Calculated properties

r²SCAN+rVV10 predicts that Bi₂Sn₄SiO₁₃ (space group C2/c, #15) has a theoretical energy band gap of 2.12 eV.
r2SCAN meta-GGA predicts that a (101̄1) slab of Ti₂GaO (space group P6₃/mmc, #194) has an electron work function of 3.72 eV.
r²SCAN+rVV10 predicts that K2Sn2O3 (space group P41212) has a ρ_calc of 4.19 g/cc, an energy above the convex hull of competing phases of -45 meV per atom and a cohesive energy of 4.11 eV/atom. Experiment gives K2Sn2O3 (rhombohedral, R-3m) a density of 3.98 g/cm³.
r²SCAN+D4 predicts that BiOF (space group Pnma) has a theoretical energy band gap of 3.89 eV. In experiments on BiOF (P4/nmm), the band gap is 3.4 eV.
r2SCAN meta-GGA predicts that Ba₃Ni₁₇Ga₁₀ (space group P3̄m1, #164) (remark: the magnetic order is undecided) has a magnetization M of 0.00 μB per atom.
r2SCAN meta-GGA gives Mg₄Ta₆Mo₆InGeC₉ (space group C2/m, #12) a ρ_calc of 9.17 g/cc, a cohesive energy of 6.42 eV/atom and a DOS at EF of 0.30 per eV per atom.
r²SCAN+rVV10 gives HgMoTe2 (space group P-6m2) a volume of 26.7 A^3/atom.
HSE06 with spin-orbit coupling gives anti-K2NiF4-type Sr₄Sb₂O an Eg,dir − Eg (HSE06+SOC) of 0.14 eV and a spin–orbit lowering of the HSE06 gap Eg of 0.19 eV.
r2SCAN meta-GGA gives SrGeTeO₆ (space group P312, #149) a volume of 13.5 A^3/atom. Experimentally, it has a volume of 13.34 Å³/atom (diffraction).
r²SCAN+rVV10, against HSE06's band edges predicts that interstitial H in BiSnI5 (space group C2/m) has a donor ionization energy of 1.11 eV, an acceptor transition level relative to the valence band maximum of 1.13 eV and a min(ET − EV, EC − ET) for the deepest defect level of 1.11 eV.
r²SCAN+rVV10 predicts that Ca3La2Ni7 (space group P-3m1) has a ρ_calc of 6.50 g/cc, an energy above the convex hull of competing phases of 156 meV per atom, a cohesive energy of 4.16 eV/atom and a DOS at EF of 0.46 per eV per atom.
DFT (PBEsol) gives RaRhCu (space group Imma, #74) a ρ_calc of 10.80 g/cc, an energy above the convex hull of competing phases of 116 meV per atom and a DOS at EF of 0.44 per eV per atom.
r2SCAN meta-GGA gives a (101̄1) slab of KLuTe₂ (space group R3̄m, #166) a surface energy σ of 0.43 J m-2.
r²SCAN+U+rVV10 predicts that a (0001) slab of MnReSbO₇ (space group P3̄, #147) has an ionization potential (semilocal DFT) of 8.11 eV and an electron affinity (semilocal DFT) of 5.91 eV.
r2SCAN meta-GGA predicts that ordered Ba₀.₅Ca₀.₅Sc₃Au₄Ge₄ (space group P3, #143) has a volume of 20.2 A^3/atom.
r2SCAN meta-GGA gives a (213) slab of LiCu₃ (space group I4/mmm, #139) an electron work function of 3.68 eV.
r2SCAN meta-GGA gives a (201̄) slab of Gd₄VO₄Se₃ (space group P2/m, #10) a surface energy σ of 0.85 J m-2.
r2SCAN meta-GGA predicts that Zr₉Au₄C₆ (space group R3̄m, #166) has a volume of 15.9 A^3/atom.
r²SCAN+rVV10 predicts that K2Li6HfTe6 (space group R-3) has a volume of 26.9 A^3/atom.
r²SCAN+rVV10 gives dithallium sulfide (Tl₂S) (space group P6₃/mmc, #194) a shear elastic modulus of 9 GPa and a Young modulus of 25 GPa.
band alignment in G0W0 (on r²SCAN's bands) gives the (001) surface of NaPrO2 (space group I41/amd) (against: Si) (remark: 4f levels left out) a G0W0 ionization potential of 5.46 eV, an E_vac − E_CBM (G_0W_0) of -0.04 eV, a CBO vs Si (G0W0, most stable face) of 4.66 eV, a G0W0 valence band offset Ev(Si) − Ev(material) for the most stable surface of -0.48 eV and a G0W0 min(CBO, VBO) vs. Si of -0.48 eV.
r2SCAN meta-GGA gives Rb2TiO3 (space group C2/c) a volume of 21.0 A^3/atom.
r²SCAN+rVV10 predicts that LiGeSiN₃ (space group Cc, #9) has a volume of 10.3 A^3/atom.
r2SCAN meta-GGA gives a (213̄1) slab of NdNiAl (space group P6̄2m, #189) (NM calculation) a surface energy σ of 1.33 J m-2.
HSE06+D3 predicts that Rb2O (space group R-3m) has a theoretical energy band gap of 1.50 eV.
r2SCAN meta-GGA gives Pt₂FeAl (space group P4/mmm, #123) a ΔHf of -0.68 eV/atom.
r²SCAN+rVV10 gives LiCa₂IBr₂ClF (space group P2₁/m, #11) a ρ_calc of 3.24 g/cc, an energy above the convex hull of competing phases of 107 meV per atom and a cohesive energy of 4.04 eV/atom.
r²SCAN+U gives Zn₄Fe₂O₇ (space group P2/m, #10) a ΔHf of -1.57 eV/atom.
r2SCAN meta-GGA gives PbMg₂O₄ (space group Imma, #74) a theoretical energy band gap of 1.71 eV.
r2SCAN meta-GGA predicts that Sc₂Zr₇N₁₀ (space group R3̄m, #166) has a magnetization M of 0.00 μB per atom.
r2SCAN meta-GGA predicts that RaLa9Ge2S8 (space group P4/nmm) has a ΔHf of -2.13 eV/atom.
HSE06 hybrid DFT gives Hf7TeO16 (space group C2) a theoretical Eg (direct) of 5.23 eV.